First-principles data

According to DFT (r2SCAN), SrTiN₂ (P4/nmm) has a D_calc of 4.68 g/cm3, a decomposition energy ΔEd (compound minus competing phases) of -134 meV atom⁻¹ and a cohesion energy of 5.62 eV per atom.
According to DFT (r2SCAN), α-Cu₃V₂O₈ has a volume per atom of 11.9 A^3/atom. In experiments on it, the volume is 11.98 Å³/atom (diffraction).